How well do first-principles methods describe Fe(CH6N4S)2(SCN)2 (P-1)?

Volume
- calculated, r2SCAN+rVV10: 10.63 Å³/atom
- expt.: 11.52 Å³/atom (273 K, diffraction)